DFT results

With MACE-MPA-0 (machine-learned potential), we obtain for Zr2FePt3 in R-3m a bulk modulus of 198 GPa. Calculations on palladium monosilicide (PdSi) in P2_13, cubic with r2SCAN yield a bulk modulus of 163 GPa. Calculations on Ir2Co3Ni in C2/m, monoclinic with SevenNet-0 (machine-learned potential) yield a bulk modulus of 234 GPa. With PET-OMat-S (machine-learned potential), we obtain for wurtzite aluminum antimonide in P6_3mc, hexagonal a bulk modulus of 47 GPa. Experimentally, AlSb (F-43m) has a bulk modulus of 58.2 GPa.